First-principles data

Pb3C2Ge (P3m1) (-0.75% (0001) biaxial strain) was studied in DFT-PBE, where its strain normal to the (0001) plane equals 0.666 %. Within DFT-r2SCAN, MnCoNi (P3m1) (+3% (0001) biaxial strain) is found to have a computed band gap of 0.00 eV. Within DFT-r2SCAN, Hg2SSe (P3m1) is found to have a volume of 27.9 Å³ per atom. Within SevenNet-0 (machine-learned potential), KSrHfBiO6 (P4_2/mmc) is found to have an energy of formation of -2.26 eV per atom. Within DFT-PBEsol, a two-dimensional crystal of BiSb3Se2Te4 (uniaxially strained by +0.5% along a shortest lattice vector) is found to have an ionization potential of 5.10 eV. Within DFT-PBE, HfNbN2 (P-6) (on the lattice of HfWN2) is found to have a computed band gap of 0.00 eV. GeSi3O8 (C2/m) (+1% (100) biaxial strain) was studied in rigid-ion Morse (force field), where its volume equals 8.7 Å³ per atom. Within DFT-PBEsol, K6Cl5Br (Cmmm) (remark: doubtful) is found to have a hole mass (harmonic mean over directions) of 1.174 m_e. Fe2Ni2N (P4/mmm) (+2.4% (001) biaxial strain) was studied in DFT-PBEsol, where its net moment equals 1.25 μB per atom. Mg2SSe (P3m1) was studied in DFT-PBE, where its volume equals 24.9 Å³ per atom. Within DFT-PBE, PrNbNi11 (Imm2) is found to have an energy of formation of -0.17 eV per atom. When NaNO3 (R-3c) is measured, the highest zone-centre phonon is 1384 cm⁻¹ (powder, film, micro-Raman). nitratine (NaNO3) (R-3c) (-1.2% (0001) biaxial strain) was studied in DFT-PBEsol (remark: without LO-TO splitting), where its top optical phonon equals 1414 cm⁻¹. AgSbBr4 (P2/m) (pressure: 1 GPa) was studied in DFT (LDA), where its volume equals 27.7 Å³ per atom. HfCd2 (P63/mmc) (+2% biaxial strain in the (0001) plane, other dimensions held) was studied in DFT-PBE, where its density of states within about 0.4 eV of the Fermi level equals 0.980 states/eV per atom, its energy relative to the unstrained cell equals 10.88 meV/atom and its mean in-plane stress, positive in tension equals 3.691 GPa. Within GW (G0W0 from PBE), In2AlGaP3As (Pmm2) (pressure: 3 GPa) is found to have a computed smallest direct gap of 1.750 eV. Within PET-OMAD-S (machine-learned potential), Na2O (Pnma) (+3% [100] uniaxial strain, lateral dimensions fixed) is found to have an energy relative to the unstrained cell of 3.286 meV/atom and a uniaxial stress, positive in tension of 2.609 GPa. ScCu2AlO4 (P-3m1) was studied in GW (G0W0 from PBE), where its computed smallest direct gap equals 3.205 eV. Pb4SnS4Se (R3m) (under biaxial strain of -2.4% in the (11-20) plane, other dimensions fixed) was studied in SevenNet-l3i5 (machine-learned potential), where its energy relative to the unstrained cell equals 12.31 meV/atom and its mean in-plane stress, positive in tension equals -3.187 GPa. Within DFT-r2SCAN, SrMn2Sn2O7 (Cmcm) is found to have a net moment of 0.00 μB per atom. FePt2Ni5 (P4/mmm) (+1.5% (001) biaxial strain) was studied in DFT (LDA), where its net moment equals 0.82 μB per atom. Within DFT-PBEsol, rock-salt TiC is found to have a density of states within about 0.2 eV of the Fermi level of 0.152 states/eV per atom and a mean Fermi velocity of 5.622 10⁵ m/s. Within EAM (force field), L12 TiPt3 (at the lattice parameters of TiAl3) is found to have a shear modulus (Hill average) of 3.85 GPa, a Young's modulus (Hill average) of 11.41 GPa, an elastic constant C11 of 102.1 GPa, an elastic constant C12 of 98.84 GPa, an elastic constant C44 of 6.80 GPa and a Poisson's ratio (Hill average) of 0.481. Within HSE06@PBE, KLaSn2O6 (P4/mmm) (+2% (001) biaxial strain) is found to have a computed smallest direct gap of 3.410 eV. A two-dimensional crystal of Sn3GeS8 (uniaxially strained by +1% along a shortest lattice vector) was studied in DFT-r2SCAN, where its computed band gap equals 1.52 eV. SrCaZr2O6 (I-42m) was studied in HSE06@PBE, where its computed smallest direct gap equals 5.727 eV. Sn3Ge2Pb (P3m1) was studied in PET-OMat-S (machine-learned potential), where its volume equals 33.6 Å³ per atom. Within DFT-PBEsol, Al2SiO5 (Cmcm) is found to have an energy relative to the P-1 structure of 78.04 meV/atom. Within PET-MAD-S 1.6 (machine-learned potential), MgZnO2 (R3m) (pressure: 2 GPa) is found to have a volume of 11.6 Å³ per atom. La2TiMnS6 (Fm-3m) was studied in DFT-HSE06, where its net moment equals 0.48 μB per atom. Within GLLB-SC, K2Li3GaO4 (P21/c) is found to have a computed smallest direct gap of 6.820 eV. Ge2NbAsTe5 (P3m1) was studied in r²SCAN+rVV10, where its density of states within about 0.2 eV of the Fermi level equals 0.489 states/eV per atom. Within SevenNet-0 (machine-learned potential), KScZr2O6 (Amm2) is found to have an energy of formation of -3.02 eV per atom.